Computed values

With DFT (PBE), we obtain for lanthanum phosphate (space group No. 63) (remark: doubtful) a hole mass (harmonic mean over directions) of 1.716 m_e.

Calculations on Sc2InAlN4 (space group R-3m) with DFT (PBEsol) yield a static permittivity of 36.5.

Calculations on GeTi2O6 (space group C2) (on the lattice of HfTi2O6) with DFT (PBEsol) yield a mean distance to the nearest neighbour of 1.815 Å and a mean distance from the Ge site to its 4 nearest neighbours of 1.792 Å.

With GLLB-SC, we obtain for sodium bismuth titanate (space group No. 146) (P = 4 GPa) a calculated smallest direct gap of 4.359 eV. When Bi0.5Na0.5TiO3 (rhombohedral perovskite, R3c) at ambient pressure is measured, the band gap is 3.07 eV (powder, UV-vis absorption).

With PET-OMat-S (machine-learned potential), we obtain for SnSi$_3$C$_2$Ge$_2$ (space group No. 35) (P = 5 GPa) a volume of 15.9 Å³ per atom.

With MACE-MPA-0 (machine-learned potential), we obtain for Cd$_3$PbSe$_2$Te$_2$ (space group No. 8) a volume of 35.0 Å³ per atom.

With DFT (PBE), we obtain for GeSc$_2$Se$_2$Te$_2$ (space group No. 119) ((001) biaxial strain, ε = -3.6%) an energy relative to the unstrained cell of 33.50 meV/atom and a mean in-plane stress, positive in tension of -6.153 GPa.

With DFT (PBEsol), we obtain for Sr2Mn2O5 (space group P4/mmm) (spins ferromagnetic) an energy of formation of -2.33 eV per atom.

With rSCAN, we obtain for zirconia (space group No. 137) (remark: doubtful: it includes the strain energy of another functional's geometry) an energy relative to the fluorite structure of -33.73 meV/atom.

With DFT (PBE), we obtain for PdPtMn$_2$ (space group No. 123) (remark: not the ground state) a density of states within about 0.2 eV of the Fermi level of 0.530 states/eV per atom, a mean Fermi velocity of 5.888 10⁵ m/s, a spin polarisation near the Fermi level of -38.18 % and a largest spin moment on one atom of 3.942 μB. Experimentally, PdPtMn2 (P4/mmm) has an ordered moment of 4.093 μB (L1_0 (CuAu-I type), Pt/Pd disordered, for Mn, 296 K, neutron powder diffraction).

Calculations on MoZrC$_2$ (space group No. 123) (+1.5% biaxial (001) strain at constant perpendicular cell length) with DFT (LDA) yield a density of states within about 0.2 eV of the Fermi level of 0.451 states/eV per atom and a mean Fermi velocity of 6.016 10⁵ m/s.

Calculations on SMoO$_6$ (space group No. 123) (P = 5 GPa) with MACE-MPA-0 (machine-learned potential) yield a volume of 11.8 Å³ per atom. Experimentally, SMoO6 (C2/c) at ambient pressure has a volume of 14.08 Å³/atom (153 K, diffraction).

With DFT (PBEsol), we obtain for CaCdMg$_2$O$_4$ (space group No. 8) a transverse speed of sound in a polycrystal of 2.721 km/s and an elastic Debye temperature of 376.5 K.

With PET-OMAD-S (machine-learned potential), we obtain for an ultrathin sheet of ordered Mg$_{0.5}$Cd$_{0.5}$Cl$_2$ (in-plane ε$_{xx}$ = ε$_{yy}$ = -0.75%) an energy relative to the unstrained cell of 0.610 meV/atom and a mean in-plane stress, positive in tension of -0.332 N/m.

Calculations on ordered Sc$_{0.5}$Al$_{0.5}$N (space group No. 8) (using the InAlN$_2$ cell parameters) with optB88-vdW yield a calculated band gap of 3.25 eV.

With PET-OMAD-S (machine-learned potential), we obtain for monoclinic Ni$_4$B$_3$ ((100) biaxial strain, ε = +1.5%) a volume of 8.4 Å³ per atom. Experimentally, unstrained Ni4B3 (C2/c) has a volume of 8.52 Å³/atom (diffraction).